{"compound": "RhZrHf₄", "space_group": "P4/mmm, no. 123", "method": "DFT-r2SCAN", "volume [Å³/atom]": 20.7}
{"compound": "ordered ZnSe₀.₅Te₀.₅", "space_group": "P3m1, no. 156", "method": "DFT-PBEsol", "volume [Å³/atom]": 25.1}
{"compound": "Ni₂TiHfGe₂", "space_group": "R3m, no. 160", "method": "DFT-HSE06", "volume [Å³/atom]": 15.6}
{"compound": "Sc2O2S", "space_group": "P-3m1", "system": "-1.5% biaxial strain in the (0001) plane", "method": "DFT-r2SCAN", "volume [Å³/atom]": 13.4, "measured": "unstrained Sc2O2S (P63/mmc): volume = 13.43 Å³/atom (diffraction)"}
{"compound": "K4BeP2", "space_group": "R-3m", "method": "DFT-PBEsol", "volume [Å³/atom]": 31.3, "measured": "volume = 32.36 Å³/atom (diffraction)"}
{"compound": "Sr2AuAs", "space_group": "R-3m", "method": "TPSS", "volume [Å³/atom]": 32.5}
{"compound": "GaRh₂Ti", "space_group": "I4/mmm, no. 139", "method": "DFT-HSE06", "volume [Å³/atom]": 13.9}
{"compound": "beta-Si₃N₄", "system": "+1.5% isotropic strain within the (0001) plane", "method": "GFN1-xTB (tight binding)", "volume [Å³/atom]": 11.6, "measured": "unstrained Si3N4 (P63/m): volume = 10.40 Å³/atom (295 K, diffraction)"}